Simulation summary

r²SCAN+rVV10 gives CsIrPtGe3 (P3m1, #156) an atomic volume of 23 Å³/atom.

RPBE predicts that the (100) facet of NdNi4In (F-43m, #216) has a ΔE_ads of undissociated CO at the RPBE level of -1.65 eV.

r2SCAN meta-GGA predicts that ThIrIn (P-62m) has an atomic volume of 23 Å³/atom.

r2SCAN meta-GGA predicts that hexagonal InGaO3 has a density of 6.71 g/cm³, an energy relative to the most stable decomposition products of -2 meV atom⁻¹ and a cohesion energy of 4.72 eV per atom.

PET-MAD gives the (11-21) facet of TbRhPb (P-62m, #189) a MLIP molecular adsorption energy of CH4 (MLIP-relaxed structures) of -0.38 eV and a dissociative adsorption energy of CH4 with fragments on neighboring sites, relaxed and evaluated with a machine-learned potential of 0.05 eV.

HSE06+D3 predicts that CdI2-type MgI2 has a calculated bandgap energy of 4.4 eV.

HSE06 hybrid DFT predicts that Y3BiO4Br4 (Pmm2, #25) has a calculated lowest direct bandgap of 4.90 eV.

r2SCAN meta-GGA predicts that Ba3Re2Os4P6 (I4/mmm, #139) has an atomic volume of 20 Å³/atom.

r²SCAN+U gives MnSb2O6 (P-31m, #162) an atomic volume of 12 Å³/atom. In experiments on it, the volume is 12.16 Å³/atom (298 K, diffraction).

the learned potential PET-MAD, at its own relaxed structure and not DFT's gives Ba4AgAuAl2 (Pm, #6) a MLIP-relaxed volume of 35.67 Å³/atom, a formation energy from a machine learning potential at its own optimized geometries of -0.407 eV per atom and a machine-learned force field energy above the hull of competing phases at MLFF-optimised geometries of 25 meV atom⁻¹.

PBEsol line-up and work functions (HSE06 valence edge cancels) predicts that La on 2-plane AlP on GaAs(110) has a Schottky pinning parameter S of 0.18.

HSE06 hybrid DFT predicts that Tl2ZrS3 (P21/m) has a calculated bandgap energy of 1.4 eV.

r2SCAN meta-GGA predicts that a neutral Zn vacancy in Pt2CuZn (I4/mmm) (Zn-rich) has a formation energy E_f of 2.6 eV.

Our DFT code (PBEsol) gives Si wafer with 5×10¹⁸ atoms/cm³ B in the bulk and 1×10²¹ atoms/cm³ P initially in the top 55 nm after a 1250 °C, 0.001 s drive-in at 5× the interstitial level a Rs of 81.8 Ω/sq and an electrically active surface concentration of 42.6 10¹⁹ cm⁻³.

r2SCAN meta-GGA gives Na2UP2 (P-3m1, #164) (remark: the magnetic order is undecided) a magnetization M of 0.4 Bohr magnetons per atom.

vdW-DF-cx gives BaHgI (R-3m, #166) an atomic volume of 38 Å³/atom.

DFT (PBE) predicts that the (100) facet of B1 YN has an E_vac − E_VBM of 3.2 eV.

VASP (PBE, half hole) gives the CH2-bridged silicon dimer terminated by NC (left) and CH3 (right) at a strain of −1% a Si 2p chemical shift for the right-hand atom of 0.29 eV.

HSE06+D3 gives ZnIn2Te2O10 (Pbcn) a calculated lowest direct bandgap of 2.80 eV, a density of 6.89 g/cm³ and an energy relative to the most stable decomposition products of 27 meV atom⁻¹.

DFT (PBE) predicts that the (110) surface of VMn (P4/nmm) (no spin) has a surface energy γ of 2.8 J/m².

HSE (33% exact exchange) defect and phase energies in mass action gives GaAs, doped with 10^19.25 cm⁻³ Zn, grown at 875 °C with anion share 0.5 and 10^−1 bar of hydrogen, annealed at 475 °C a decimal logarithm of the solubility in atoms per cubic centimetre of 20.05 and a supersaturation of the dopant of -0.386 eV.

VASP (PBEsol) gives a crystal of GaSe grown under hydrogen at 10^0 bar, anion share 1 and a temperature of 900 °C, with cadmium doping of 10^18 per cm³ a log₁₀ of the hole density in cm⁻³ of 17.79, a log10 of the number of compensating elementary charges per cm³ of 16.94 and a supersaturation of the dopant of -0.110 eV.

the Hubbard-I limit (on PBEsol, with multiplets scaled to measurement) gives LaEuPd6 (P4/mmm) a valence state of the f-block ion (Hubbard-I limit) of 3 and a VB → f electron transfer energy in the Hubbard-I limit of 0.8 eV.

DFT (PBE) gives CeIr3 (Pm-3m, #221) a magnetization M of 0.0 Bohr magnetons per atom.